Compound  Symmetry  System  Functional  Remark  V/N [Å3/atom]  observed
Ga4Al2As3Sb3  P3m1  (0001) biaxial strain, ε = +1.5%  GGA-PBEsol  -  26.4  -
MoIr3Ni2  C2/m  -  HSE  -  13.1  -
C2N2S2Se  Pnma  at 0.5 GPa  r²SCAN+D4  -  18.7  C2N2S2Se (Pnma) at ambient pressure: volume = 20.39 Å³/atom (diffraction)
In2AlAs3  I4/mmm  -  GGA-PBEsol  -  21.1  -
TiMoMgC  P63mc  -  GGA-PBEsol  -  14.5  -
Sn2Pb2HgSe5  Cm  -  PET-OMat-S (machine-learned potential)  -  28.4  -
Lu4CSe3  Cmmm  -  SevenNet-0 (machine-learned potential)  -  20.7  -
kyanite (Al2SiO5)  -  (100) biaxial strain, ε = -2.4%  GGA-PBEsol  -  8.9  unstrained Al2SiO5 (P-1): volume = 9.19 Å³/atom (diffraction)
Ge10Sn3SiC2  Cm  uniaxial strain ∥ [010]: +3.6%  SevenNet-l3i5 (machine-learned potential)  -  22.6  -
PdSn3  Cmce  -  GGA-PBEsol  -  22.3  volume = 22.45 Å³/atom (diffraction)
FeCu3C6N6  P-31m  (11-20) biaxial strain, ε = -1.5%  GGA-PBEsol  doubtful  16.4  -
γ-titanium monoaluminide  -  uniaxial strain ∥ [001]: +0.5%  r²SCAN  -  16.1  -
Mo4MnGaSe8  F-43m  -1% biaxial strain in the (111) plane  CHGNet 0.3.0 (machine-learned potential)  -  20.4  -
C15H7Cl2N4O2  P21/c  -  rVV10  -  11.3  volume = 11.85 Å³/atom (293 K, diffraction)
CsLiInBi  R3m  -  r²SCAN  -  37.7  -
Pb2Mg6Se4Te3S  Fmm2  (001) biaxial strain, ε = -1%  GGA-PBEsol  -  30.7  -
In4Al3Sb7  R3m  +3% biaxial strain in the (0001) plane  r²SCAN  -  34.2  -
In2STe2  C2/m  -  r²SCAN+D3(BJ)  -  34.9  -
Cr4Al2SiC  P-6m2  -  r²SCAN  doubtful  12.5  -
Sc4AsSe3  I4/mmm  -  AM05  -  19.8  -
YbNi2As2  I4/mmm  (100) biaxial strain, ε = -1%  r²SCAN  -  15.7  -
NaCo3O2F6  P21/c  -  PBE+U  -  11.5  -
Fr2NiH4  I4/mmm  at 1.5 GPa  r²SCAN  -  22.1  -
La3TiAl2O9  P-3m1  at 3 GPa  PET-OMat-S (machine-learned potential)  -  11.3  -
WCo2Ni  P4/mmm  uniaxial strain ∥ [001]: +2.4%  r²SCAN  -  11.5  -
Ta7Co  Pm-3  -  GGA-PBEsol  -  17.0  -
Cu2Sb-type MnAlGe  P4/nmm  -  SevenNet-l3i5 (machine-learned potential)  -  14.9  volume = 15.15 Å³/atom (diffraction)
PbMgSe2  C2/m  -  r²SCAN  -  25.1  -
Cs6GaBAs4  C2  -  GGA-PBEsol  -  40.6  -
Sr2CoPd3Zn4  P-4m2  -  PET-OMat-S (machine-learned potential)  -  19.8  -
LuCoGe3  I4mm  -  MS-B86bl  -  16.9  -
HgIn2O4  Fd-3m  -  BEEF-vdW  -  15.1  -